{"compound": "AlO4Ta", "space_group": "#65", "method": "hybrid DFT (HSE06)", "theoretical minimum vertical gap between the valence and conduction bands [eV]": 3.55, "theoretical Eg (with SOC) [eV]": 3.56, "volumetric mass density [g/cm3]": 7.31, "E_hull (compound itself excluded from the hull) [meV atom⁻¹]": 67, "observed": "AlO4Ta (alumotantite, Pbcn): density = 7.47 g/cm³"}
{"compound": "CsGaP", "space_group": "#71", "method": "r2SCANh", "theoretical minimum vertical gap between the valence and conduction bands [eV]": 1.22, "volumetric mass density [g/cm3]": 3.91, "E_hull (compound itself excluded from the hull) [meV atom⁻¹]": 40}
{"compound": "alpha-GaPO4", "space_group": "P3121", "method": "hybrid DFT (HSE06)", "theoretical minimum vertical gap between the valence and conduction bands [eV]": 6.77, "theoretical Eg (with SOC) [eV]": 6.63, "volumetric mass density [g/cm3]": 3.42, "E_hull (compound itself excluded from the hull) [meV atom⁻¹]": 8, "observed": "band gap = 7.1 eV, density = 3.567 g/cm³ (trigonal)"}
{"compound": "Bi10Ca2O17", "space_group": "#1", "method": "hybrid DFT (HSE06)", "theoretical minimum vertical gap between the valence and conduction bands [eV]": 3.51, "theoretical Eg (with SOC) [eV]": 3.26}